Simulation summary

Crystal; Space group; Case; Functional; Remark; Electron affinity χ [eV]; observed
LaTaO4; C2/m; (001) surface, 14.2 Å film; DFT (PBEsol); -; 2.72; -
monoclinic InScAl2O6(010) slab; #14; 10.3 Å thin film; DFT (PBE); -; 4.34; -
A-type Gd2O3(0001) slab; -; 5.8 Å thin film; DFT (PBEsol); -; 2.91; Gd2O3 (Ia-3): electron affinity 2.5 eV
rhombohedral GeS(11-20) slab; #160; 22.6 Å thin film; HSE06 hybrid DFT; -; 3.93; GeS (Pnma): electron affinity 4.11 eV (photoemission ionisation energy minus band gap)
trigonal Al3BiAsSb(11-20) slab; #156; 4.3 Å thin film; DFT-LDA; -; 3.85; -
1T-HfS2; -; two-dimensional crystal, 1L; HSE06 hybrid DFT; -; 4.91; -
trigonal Ga2PSb(11-20) slab; #156; 6.1 Å thin film; DFT (PBEsol); -; 4.73; -
rhombohedral CNH6F; #160; two-dimensional crystal, thickness of 3 layers; PBE+D3(BJ); doubtful; 7.09; -
trigonal Ga3PAsSb(11-20) slab; #156; 4.1 Å thin film; DFT (PBEsol); -; 3.80; -
orthorhombic Ga2BAsSb2(100) slab; #44; 7.9 Å thin film; DFT-LDA; -; 4.48; -
rhombohedral Mg2Pt3O8(0001) slab; #166; 9.7 Å thin film; DFT (PBE); -; 5.48; -
BiSb3Se6; Cm; sheet, 2 layers; DFT-LDA; -; 5.32; -